Computed values

Task: estimate the HSEsol result for the (11-20) surface of AgBr3 (R-3m) (12.5 Å film).
Answer: calculated minimum direct band gap 1.370 eV

Task: estimate the HSE06 result for a 2D form of CoIS (C2/m) (1 layer).
Answer: calculated minimum direct band gap 1.899 eV

Task: estimate the HSE12s result for a (010)-oriented Ag<sub>2</sub>RaS<sub>4</sub>Sn surface (I222) (7.2 Å film).
Answer: calculated minimum direct band gap 2.845 eV

Task: estimate the MS0 result for a (11-20)-oriented BaBrPSr surface (R3m) (6.8 Å film).
Answer: calculated minimum direct band gap 1.106 eV

Q: What does LDA give for ordered Sn<sub>0.5</sub>Ge<sub>0.5</sub>Se<sub>0.625</sub>Te<sub>0.375</sub> (Pm)?
A: The calculated minimum direct band gap is 0.607 eV.

Task: estimate the HSEsol result for the (112̄0) surface plane of trigonal KLi₂LuSb₂ (No. 164) (9.2 Å thick film).
Answer: calculated minimum direct band gap 1.594 eV

Task: estimate the rev-vdW-DF2 result for orthorhombic AgInSe<sub>2</sub> (remark: doubtful: the gap is so narrow that the bands may be crossed or inverted).
Answer: calculated minimum direct band gap 0.017 eV
In the lab, AgInSe2 (chalcopyrite, I-42d) shows a band gap of 1.24 eV (300 K).

Q: What does HSE06 give for CuCdAlTe3 (Cm)?
A: The calculated minimum direct band gap is 1.464 eV.

Q: What does HSE06 give for a (100)-oriented AsHLi<sub>2</sub>Sr surface (Cmcm) (8.4 Å film)?
A: The calculated minimum direct band gap is 2.069 eV.

Q: What does HSE06 give for BiNaSr (P-62m)?
A: The calculated minimum direct band gap is 0.729 eV.

Q: What does PBEsol give for BaCaSi (Pnma) (remark: doubtful: the gap is so narrow that the bands may be crossed or inverted)?
A: The calculated minimum direct band gap is 0.105 eV.

Task: estimate the HSE06 result for a (110)-oriented ordered TlBr<sub>0.8</sub>I<sub>0.2</sub> surface (I4/mmm) (6.6 Å film).
Answer: calculated minimum direct band gap 3.511 eV

Task: estimate the HSE06 result for a (110)-oriented BeGeSb<sub>2</sub> surface (I-42d) (8.2 Å film).
Answer: calculated minimum direct band gap 1.100 eV

Q: What does HSE12 give for the (001) surface of MgH2OCl2 (Pnma) (16.9 Å film)?
A: The calculated minimum direct band gap is 3.736 eV.

Q: What does SOGGA give for a (110)-oriented I<sub>3</sub>InSn surface (C2/m) (8.6 Å film)?
A: The calculated minimum direct band gap is 2.068 eV.

Task: estimate the r²SCAN+D3(BJ) result for a 2D form of IrPS<sub>3</sub>Se (C2/m) (1 layer).
Answer: calculated minimum direct band gap 1.806 eV

Q: What does BEEF-vdW give for a 2D form of Se<sub>6</sub>Sn<sub>2</sub>Zr (R-3) (1 layer)?
A: The calculated minimum direct band gap is 0.687 eV.

Task: estimate the optB88-vdW result for BaCrO<sub>4</sub> (Cmcm).
Answer: calculated minimum direct band gap 2.792 eV
In experiments on BaCrO4 (Pnma), the band gap is 2.63 eV (powder, UV-visible diffuse reflectance).

Q: What does HSE06 give for BiOsSe (P2<sub>1</sub>/c)?
A: The calculated minimum direct band gap is 1.446 eV.

Task: estimate the HSE06 result for a (100)-oriented Cl<sub>6</sub>Cs<sub>2</sub>HgPd surface (I4/mmm) (7.4 Å film).
Answer: calculated minimum direct band gap 3.374 eV

Q: What does PBEsol give for CsS<sub>2</sub>Yb (R-3m) (remark: 4f levels left out)?
A: The calculated minimum direct band gap is 2.577 eV.

Task: estimate the HSE12s result for a (110)-oriented As<sub>4</sub>BiLa<sub>5</sub> surface (I4/mmm) (9.3 Å film) (remark: doubtful: the gap is so narrow that the bands may be crossed or inverted).
Answer: calculated minimum direct band gap 0.064 eV

Task: estimate the HSE06 result for a (11-20)-oriented AsBeHSr surface (P3m1) (4.0 Å film).
Answer: calculated minimum direct band gap 2.566 eV

Q: What does HSE06 give for As<sub>2</sub>BaCaCd (Cmc2<sub>1</sub>)?
A: The calculated minimum direct band gap is 1.347 eV.

Task: estimate the r2SCAN result for a (001)-oriented alpha-AgO<sub>3</sub>V surface (C2/c) (10.6 Å film).
Answer: calculated minimum direct band gap 2.248 eV

Q: What does HSE06 give for the (001) facet of tolovkite (IrSSb) (6.0 Å film)?
A: The calculated minimum direct band gap is 1.004 eV.

Task: estimate the HSE06 result for a (100)-oriented Au<sub>3</sub>O<sub>2</sub>Rb<sub>5</sub> surface (Pbam) (7.3 Å film).
Answer: calculated minimum direct band gap 1.938 eV

Task: estimate the HISS result for the (001) surface of NaGaAs (C2/m) (14.2 Å film).
Answer: calculated minimum direct band gap 1.439 eV

Task: estimate the HSEsol result for a (10-10)-oriented Cd<sub>2</sub>MgSe<sub>3</sub> surface (P-3m1) (10.3 Å film).
Answer: calculated minimum direct band gap 1.175 eV

Q: What does HSE06@PBE give for a (11-20)-oriented MgS<sub>2</sub> surface (R-3m) (9.8 Å film)?
A: The calculated minimum direct band gap is 2.278 eV.

Task: estimate the HSE06 result for a (10-10)-oriented Se<sub>2</sub>TeZn<sub>3</sub> surface (P6<sub>3</sub>mc) (3.5 Å film).
Answer: calculated minimum direct band gap 2.865 eV

Task: estimate the HISS result for a (100)-oriented ordered InP<sub>0.4</sub>As<sub>0.6</sub> surface (C2) (4.7 Å film).
Answer: calculated minimum direct band gap 0.915 eV
Measurements on InP0.4As0.6 (alloy, F-43m) find a band gap of 0.79 eV (film, 77 K, photoluminescence).